Computed values

Formula	Symmetry	Case	Theory	Remark	Result	expt.
BaSrCl4	R-3m	(11-20) surface, 10.0 Å film	hybrid DFT (HSE06)	-	average nearest-neighbor distance ⟨d_NN⟩ 2.980 Å; extent of the slab's atomic coordinates along the surface normal 7.870 Å; shortest nearest-neighbor distance 2.883 Å	-
(110)-oriented Sc4RhPd3 surface	#123	11.3-Å-thick slab	PET-MAD-S 1.6 (machine-learned potential)	-	specific surface energy 1.39 J m-2	-
YAu2Al2	#139	-	TM	doubtful: it includes the strain energy of another functional's geometry	ΔE_f -0.62 eV atom⁻¹	-
Ni2CoIn2	#164	-	DFT (r2SCAN)	-	magnetic moment 0.54 μB per atom	-
La2PtAuZn4	#38	copper-on-platinum substitution (CuPt), substituted fraction x = 1/4	DFT (r2SCAN)	-	N(E) within ~0.4 eV of E_F 0.533 states/eV per atom	-
AlInB4SbAs5	#8	-	DFT (PBEsol)	doubtful: the cell and its end members may not have kept one structure	ΔE_mix vs. Cm Al2B4SbAs5 and Cm In2B4SbAs5 32.13 meV atom⁻¹	-
Sc2HfIr9	P4/mmm	Cu substituting for Ir (site 1 of 4), 1 in 18	r2SCAN+rVV10	-	N(E) within ~0.4 eV of E_F 0.813 states/eV per atom	-
ZrSnS3Se	#12	antimony-on-tin substitution (SbSn) (next to 4 S and 2 Se), substituted fraction x = 1/4	LAK	-	calculated energy gap between occupied and unoccupied states 0.000 eV	-
PtCu	I41/amd	-	DFT (r2SCAN)	-	volume per atom 13.6 Å³/atom	-
Ti10Ge3Si3	#38	neutral silicon vacancy (VSi) (site 2 of 2), 32-atom cell, μ_i = μ_i(pure element)	DFT (PBEsol)	-	ΔE_f 4.27 eV	-
SrPdP	#38	-	r2SCAN+SOC	-	calculated bandgap energy 0.00 eV	-
AsOF	#33	-	HSE06+D3	-	calculated width of the largest electronic gap close to E_F 5.465 eV; calculated energy gap between occupied and unoccupied states 5.465 eV	-
FeCoRh2As4	#9	-	hybrid DFT (HSE06)	-	calculated bandgap energy 0.00 eV	-
FeGe2	#140	-	DFT (r2SCAN)	-	N(E) within ~0.4 eV of E_F 0.400 states/eV per atom; spin polarization near E_F -5.70 %; maximum site-projected spin moment 2.007 μB	ordered moment = 1.2 μB (tetragonal Al2Cu type, for Fe)
(11-20)-oriented RbGdO2 surface	#166	5.3-Å-thick slab	DFT (r2SCAN)	-	IP 3.01 eV	-
Ti2MnPt2CuAl2	#115	germanium-on-aluminum substitution (GeAl), substituted fraction x = 1/8	DFT (r2SCAN)	-	N(E) within ~0.4 eV of E_F 0.436 states/eV per atom	-